zinc-blende indium mononitride, -1.2% biaxial strain in the (001) plane
functional: r2SCAN meta-GGA
average volume per atom: 15.5 Å3/atom
observed: unstrained InN (P63mc): volume 15.39 Å³/atom (diffraction)

Zn$_2$Al (#65)
functional: HISS
DOS within ~0.2 eV of E$_F$: 0.240 states/eV per atom

Zn2GeSiSbP3 (P1), on the lattice of Zn2SnSiSbP3
functional: GGA-PBEsol
remark: doubtful
ε$_s$: 16.6

ZrNb$_2$Al (#123)
functional: HSE06 hybrid DFT
elastic tensor component C$_{33}$: 219.0 GPa
elastic tensor component C$_{44}$: 66.63 GPa
isotropic Poisson ratio (VRH): 0.280
polycrystalline longitudinal elastic wave velocity v$_l$: 5.640 km s⁻¹
polycrystalline transverse sound velocity: 3.116 km s⁻¹
Debye temperature from elastic constants: 389.7 K

Y3RhZn2 (P4/mmm)
functional: vdW-DF3-opt1
ΔE$_f$: -0.56 eV per atom

CuPN$_2$ (#122), +2.25% uniaxial strain along [110], other dimensions held
functional: SG4
calculated band gap E$_g$: 1.71 eV

TaRhSn (F-43m), +4.5% biaxial strain in the (001) plane
functional: PET-MAD-S 1.6 (machine-learned potential)
total energy per atom referenced to zero strain: 63.30 meV atom⁻¹
⟨σ$_∥$⟩ (tension positive): 11.29 GPa

hexagonal Sb$_2$Te (#164), +0.75% biaxial strain in the (10-10) plane
functional: rVV10
min. optical phonon freq. at Γ (imag. as negative): 24.29 1/cm

Ta$_4$Re (#166)
functional: HSE06 hybrid DFT
calculated band gap E$_g$: 0.00 eV

La$_2$Ir$_2$Ag (#71)
functional: HSE06 hybrid DFT
remark: doubtful: it includes the strain energy of another functional's geometry
ΔE$_f$: -0.59 eV per atom

B$_2$PSb (#160), +4.5% biaxial strain in the (0001) plane, other dimensions held
functional: HSE06 hybrid DFT
calculated smallest valence-to-conduction band gap at the same k-point: 1.519 eV

La$_2$Ge$_2$Se (#166), at 2 GPa
functional: HSE06 hybrid DFT
remark: without LO-TO splitting
maximum zone-center phonon frequency (no LO-TO splitting): 192 1/cm

Co$_2$NiAl$_3$ (#12)
functional: GGA-PBEsol
remark: without LO-TO splitting
maximum zone-center phonon frequency (no LO-TO splitting): 409 1/cm

WMoRh2 (P4/mmm)
functional: DFT-LDA
min. optical phonon freq. at Γ (imag. as negative): 127.6 1/cm

K$_2$HfI$_6$ (#148)
functional: r2SCAN meta-GGA
remark: doubtful: it includes the strain energy of another functional's geometry
ΔE$_f$: -1.52 eV per atom

YIrH6 (R-3m)
functional: DFT-LDA
hole effective mass (harmonic mean over directions): 0.247 m₀
arithmetic mean of the Voigt and Reuss shear moduli: 56.27 GPa
Hill Young's modulus E$_H$: 140.9 GPa
elastic tensor component C$_{11}$: 190.6 GPa
elastic tensor component C$_{12}$: 51.11 GPa